Computed values

Mg2GeO4 (I-42d)
functional: r2SCAN+D3(BJ)-ATM
me*: 0.37 m_0

Zr3S5Te (P31m, trigonal)
functional: r2SCAN+rVV10
density: 4.170 g/cm^3
average distance from each atom to its closest neighbor: 2.596 Å
unit-cell edge length a: 6.453 Å
c lattice constant: 6.202 Å
average nearest-neighbor distance around Zr (CN = 6): 2.623 Å

Ca2VO4 (I4/mmm, tetragonal)
functional: r2SCAN meta-GGA
calculated E_gap: 0.00 eV

D019 Ti3In (P63/mmc, hexagonal)
functional: vdW-DF-cx
volume: 17.5 Å3/atom

HfAuAl (Amm2, orthorhombic)
functional: HSE06 hybrid DFT
volume: 18.1 Å3/atom

Al4N3Sb (P3m1), at 3 GPa
functional: r2SCAN meta-GGA
remark: without LO-TO splitting
maximum zone-center phonon frequency (no LO-TO splitting): 814 cm⁻¹

TaPt8 (I4/mmm, tetragonal)
functional: r2SCAN+D3(BJ)-ATM
volume: 15.3 Å3/atom

V (vanadium) (Im-3m, cubic), -1.5% [111] uniaxial strain
functional: BLYP
⟨vF⟩: 3.738 10⁵ m/s
Drude plasma energy ħω_p averaged over directions: 7.948 eV
in-plane Drude plasma frequency: 7.927 eV
Drude plasma frequency for light polarized along c: 7.991 eV
bulk resistivity × MFP, directional mean: 3.508 10⁻¹⁶ Ω m²
basal-plane resistivity scaling figure of merit (ρ0λ): 3.500 10⁻¹⁶ Ω m²
lab value: unstrained V (Im-3m): plasma energy = 5.16 eV (Drude fit by eye to infrared optical constants), plasma energy = 4.92 eV (from infrared Drude fit, optical), plasma energy = 5.2 eV

Ca2SnSe2S (Imm2, orthorhombic), ε_biax = +2.25% in the (001) plane
functional: MACE-MPA-0 (machine-learned potential)
volume: 27.1 Å3/atom

Ba3Lu4O9 (R3, rhombohedral), +1.5% [1-100]/[0001] shear strain
functional: r2SCAN meta-GGA
average distance from each atom to its closest neighbor: 2.266 Å
minimum first-shell distance around O: 2.155 Å
first-shell O bond distance (max.): 2.370 Å

HgCN2 (P21/c), -3% biaxial strain in the (010) plane
functional: rVV10
lowest optical phonon frequency at Γ (imaginary shown as negative): 29.84 cm⁻¹

NbAuAl (P63/mmc, hexagonal)
functional: HSE06 hybrid DFT
elastic stiffness constant C33: 261.6 GPa
elastic stiffness constant C44: 79.72 GPa
isotropic Poisson ratio (VRH): 0.300
aggregate compressional wave velocity VP: 5.136 km/s
vt (polycrystal): 2.746 km/s
Debye temperature from elastic constants: 357.8 K